{"formula": "ScPdSi", "sg": "Pnma", "xc": "DFT (r2SCAN)", "formation energy [eV per atom]": -1.01}
{"formula": "Li3Tm", "sg": "Fm-3m", "xc": "DFT (PBE)", "remark": "4f levels left out", "calculated band gap [eV]": 0.00}
{"formula": "antiperovskite Fe3CuN", "xc": "DFT (r2SCAN)", "volume [Å³ per atom]": 10.8}
{"formula": "SmMnCoSiC", "sg": "C2/m", "case": "double counting: fixed, kelvin: 600", "xc": "PBEsol+DMFT at 600 K with a fixed double counting, paramagnetic", "remark": "4f levels left out; 4f moments left out", "paramagnet's gap by DMFT [eV]": 0.0, "mass enhancement by DMFT": 2.2, "electronic heat capacity coefficient γ by DMFT, per formula unit [mJ/(mol K²)]": 32.5, "paramagnet's largest lasting local moment along one axis by DMFT [μB]": 1.1, "largest instantaneous local moment along one axis by DMFT [μB]": 2.21}
{"formula": "NiAl", "sg": "P213", "case": "compare: structure", "xc": "RPBE against the same structure", "energy in RPBE above the lower structure in its try's report [meV per atom]": 23}
{"formula": "half-Heusler ThPtSn", "xc": "DFT (PBEsol)", "volume [Å³ per atom]": 25.5}
{"formula": "(S4)(AsF6)2", "sg": "C2/m", "xc": "DFT (r2SCAN)", "magnetic moment [μB per atom]": 0.00}
{"formula": "CaOs2B2", "sg": "Fddd", "case": "no spin", "xc": "DFT (PBE)", "density [g/cm³]": 9.86, "cohesive energy [eV/atom]": 6.47, "states at Fermi level [per eV per atom]": 0.61}
{"formula": "TmScTeS2", "sg": "Pmmn", "xc": "DFT (r2SCAN)", "density [g/cm³]": 4.99}
{"formula": "RaNd2FeO5", "sg": "I4/mcm", "xc": "r2SCAN+U", "mass that the first step gives off as O2 [%]": 2.5}
{"formula": "CsGaMo2O8", "sg": "P-3", "xc": "DFT (r2SCAN)", "calculated least direct gap [eV]": 4.48}
{"formula": "RbBeAs", "sg": "C2/m", "xc": "r2SCAN+rVV10", "formation energy [eV per atom]": -0.56}
{"formula": "UGeTe", "sg": "I4/mmm", "xc": "r2SCAN+rVV10", "formation energy [eV per atom]": -0.74}
{"formula": "orthorhombic NaClO4", "sg": "Cmcm", "lab value": "volume 13.58 Å³/atom (diffraction)", "xc": "DFT (r2SCAN)", "volume [Å³ per atom]": 13.2}
{"formula": "Tm6InAl", "sg": "Fm-3m", "xc": "DFT (r2SCAN)", "density [g/cm³]": 9.14, "states at Fermi level [per eV per atom]": 0.99}
{"formula": "RbKAu2Te2", "sg": "P-3m1", "xc": "r2SCAN+rVV10", "magnetic moment [μB per atom]": 0.00}